DFT results

Q: What does PET-MAD-S 1.6 (machine-learned potential) give for Ta3Nb (Cmcm)?
A: The mean atomic volume is 18.2 A^3/atom.

Q: What does MACE-MPA-0 (machine-learned potential) give for Sc6Bi2P (P-62m, #189)?
A: The mean atomic volume is 22.3 A^3/atom.

Q: What does r²SCAN give for alpha-Fe2O3 (R-3c)?
A: The mean atomic volume is 10.3 A^3/atom.
Measurements on it find a volume of 10.06 Å³/atom (diffraction).

Q: What does GGA-PBEsol give for ordered PbSe0.8Te0.2 (P-6m2, #187)?
A: The mean atomic volume is 36.4 A^3/atom.

Q: What does rev-vdW-DF2 give for ZrNiAs (Cmcm, #63)?
A: The mean atomic volume is 16.8 A^3/atom.

Q: What does GGA-PBEsol give for Fe7Ni (Pmmm, #47)?
A: The mean atomic volume is 11.0 A^3/atom.

Q: What does r²SCAN give for MgGa6Al (P4/mmm, #123) (pressurized to 7.5 GPa)?
A: The mean atomic volume is 15.8 A^3/atom.

Q: What does mBEEF give for NdPd2Sn2 (I4/mmm, #139)?
A: The mean atomic volume is 22.7 A^3/atom.

Q: What does GFN1-xTB (tight binding) give for In7N2PAs4 (Imm2, #44)?
A: The mean atomic volume is 23.9 A^3/atom.

Task: estimate the MACE-MPA-0 (machine-learned potential) result for La2LuNiAl3Ge2 (Amm2, #38) ([010] axis strained uniaxially by +2%).
Answer: mean atomic volume 21.1 A^3/atom

Q: What does GGA-PBEsol give for SrSc2S3O (Cmc21, #36) ((001)-plane biaxial strain: +0.75%)?
A: The mean atomic volume is 19.1 A^3/atom.

Q: What does r²SCAN give for Hf2Zr2N3 (R3m) (-0.8% uniaxial strain along [0001])?
A: The mean atomic volume is 13.4 A^3/atom.

Q: What does PET-MAD-S 1.6 (machine-learned potential) give for Mg2Zn3SSe4 (R3m, #160) ((10-10)-plane biaxial strain: -3%)?
A: The mean atomic volume is 22.6 A^3/atom.

Task: estimate the PET-OMat-S (machine-learned potential) result for cubic BaFeO3 (Pm-3m, #221) ([111] axis strained uniaxially by +1.2%).
Answer: mean atomic volume 13.2 A^3/atom
Measurements on unstrained BaFeO3 (R3m) find a volume of 13.08 Å³/atom (293 K, diffraction).

Task: estimate the DFT-LDA result for RhPtAgAl (F-43m, #216).
Answer: mean atomic volume 14.5 A^3/atom

Task: estimate the GGA-PBEsol result for Ca4Pt4AlCd (Pmmm).
Answer: mean atomic volume 21.4 A^3/atom